First-principles data

compound, symmetry, case, theory, remark, result, measured
Y4BiAsO4, C2/m, -, GGA-PBEsol, -, d_min(As–first shell) 3.356 Å; longest As bond length in the first coordination shell 3.810 Å, -
Fe, I4/mmm, -3% biaxial strain in the (100) plane, MEAM (force field), -, energy relative to the unstrained structure 22.10 meV atom⁻¹; average of the two in-plane principal stresses (tension taken as positive) -10.31 GPa, -
Li2CuCl3, P-3m1, at a pressure of 9 GPa, GGA-PBEsol, -, unit cell dimension a 3.417 Å; cell length c 8.239 Å; mass per unit volume 3.664 g/cc; mean nearest-neighbour distance 2.400 Å; d_min(Cu–first shell) 2.416 Å; longest Cu bond length in the first coordination shell 2.416 Å, -
ordered Sn0.5Ge0.5O2, Cmmm, -, PET-OMat-S (machine-learned potential), -, lowest zone-centre optic mode frequency (negative when imaginary) 84.76 1/cm, -
Ga2Te5, I4/m, -, HSE, -, theoretical band gap 1.4 eV, "Ga2Te5 (I4/m): smallest direct gap = 1.36 eV (film, optical absorption corrected for scattering)"
zincblende BP, -, "(110) biaxial strain, ε = +1.2%", GGA-PBEsol, -, mass per unit volume 2.941 g/cc; mean nearest-neighbour distance 1.965 Å; d_min(B–first shell) 1.965 Å; longest B bond length in the first coordination shell 1.978 Å; relative change in the (110) interplanar spacing -0.293 %, unstrained BP (F-43m): density = 2.9 g/cm³
GeSe, -, "two-dimensional (2D) nanosheet, biaxially strained in plane by +2.25%", GGA-PBE, -, lowest zone-centre optic mode frequency (negative when imaginary) 13.85 1/cm, -
WMoS2Se2, Pm, -, PBE+D3(BJ), -, ΔE_f -0.8 eV per atom, -
Hf3VSe8, -, two-dimensional (2D) nanosheet, GGA-PBEsol, doubtful, unit cell dimension a 7.192 Å; mean nearest-neighbour distance 2.572 Å; vertical distance between the top and bottom atoms 3.258 Å, -
K6TaNbSe16, C2, "(001) biaxial strain, ε = +1%", GGA-PBE, -, energy relative to the unstrained structure 0.336 meV atom⁻¹; average of the two in-plane principal stresses (tension taken as positive) 0.208 GPa, -
Zr2AlC MAX phase, P63/mmc, +0.5% uniaxial strain along [0001], r²SCAN, -, unit cell dimension a 3.316 Å; cell length c 14.65 Å; mass per unit volume 5.271 g/cc; mean nearest-neighbour distance 2.489 Å; d_min(Zr–first shell) 2.297 Å; longest Zr bond length in the first coordination shell 2.297 Å, "unstrained Zr2AlC (P63/mmc): a = 3.32, c = 14.56 Å, density = 5.3 g/cm³ (theoretical density from lattice parameters)"
PbSbAsO6, P312, -1.2% biaxial strain in the (0001) plane, GGA-PBE, -, theoretical minimum direct band gap 2.516 eV, -
MnFe2PdNi8, P4mm, +0.75% [001] uniaxial strain, GGA-PBE, -, unit cell dimension a 3.596 Å; cell length c 10.81 Å; mass per unit volume 8.818 g/cc; mean nearest-neighbour distance 2.516 Å; d_min(Pd–first shell) 2.543 Å; longest Pd bond length in the first coordination shell 2.603 Å, -
GaNbO4, P-4m2, -, MACE-MPA-0+D3(BJ) (machine-learned potential), -, ΔE_f -2.3 eV per atom, -
Mn6FeNi, Pm-3, -, r²SCAN, doubtful, compression modulus 303 GPa, -
CaPt5, P6/mmm, -2% biaxial strain in the (11-20) plane, r²SCAN, -, mean density of states in a window of roughly ±0.2 eV centred on E_F 0.503 states/eV per atom, -